MACE-MPA-0 (machine-learned potential) predicts that Mg2Zn2SeTe3 [Fmm2] (-1.5% uniaxial strain parallel to [100]) has a volume of 30.1 Å³/atom.
DFT-PBE predicts that chalcopyrite silver gallium selenide ((001) in-plane biaxial strain of -2.4%) has a volume of 25.4 Å³/atom. Experimentally, unstrained AgGaSe2 (I-42d) has a volume of 24.26 Å³/atom (diffraction).
MACE-MPA-0 (machine-learned potential) predicts that Ga6N5P [Cm] (+3% uniaxial strain parallel to [010]) has a volume of 13.3 Å³/atom.
DFT (LDA) gives CoPd2NiGe4 [Pm] (at 6 GPa) a volume of 13.6 Å³/atom.
DFT-PBEsol gives ScGa2AlO6 [R3] a volume of 9.9 Å³/atom.
DFT-PBE predicts that Ce4AuPdCu2 [Pmmm] (at 4 GPa) has a volume of 20.4 Å³/atom.
PET-MAD-S 1.6 (machine-learned potential) predicts that CdHgSTe [Pmm2] ((001) in-plane biaxial strain of +1%) has a volume of 30.4 Å³/atom.
DFT-PBE predicts that Ca2Ni12As4P3 [P-6] has a volume of 13.3 Å³/atom.